1. tetragonal Fe2 O5 Sr1 Y1 (P4/mmm): HSE06 magnetic moment 1.00 μB/atom
2. Ta2VSiC4 (P3m1), on the lattice of Ta2NbSiC4: MS-B86bl calculated band gap 0.00 eV
3. tetragonal Co3 Ga6 Ni2 Rh1 (I4/mmm): r²SCAN (remark: doubtful) shear modulus (Hill average) 74.15 GPa, Young's modulus (Hill average) 195.1 GPa, elastic constant C11 292.4 GPa, elastic constant C12 88.93 GPa, elastic constant C13 146.5 GPa, elastic constant C33 241.4 GPa
4. trigonal silicon carbide (SiC) (P3m1), +1% biaxial strain in the (11-20) plane: evGW0@r2SCAN calculated smallest direct gap 3.986 eV [experiment: unstrained SiC (3C, F-43m): smallest direct gap 6.0 eV (298 K)]
5. orthorhombic Ge1 Mn1 O8 Sb2 (Cmmm): SevenNet-l3i5 (machine-learned potential) (remark: not the ground state) bulk modulus 164 GPa
6. cubic tantalum (Ta) (Fm-3m): PET-MAD-S 1.6 (machine-learned potential) volume 18.6 Å³/atom [experiment: Ta (P-421m): volume 18.41 Å³/atom (diffraction)]
7. orthorhombic Co1 Cu1 Ni4 Ru2 (C222), on the lattice of Ru2Ir4CoCu: r²SCAN magnetic moment 1.10 μB/atom
8. tetragonal Co3 Fe1 Mn1 Ni3 (P4mm), +1.2% biaxial strain in the (001) plane: PET-OMat-S (machine-learned potential) volume 11.2 Å³/atom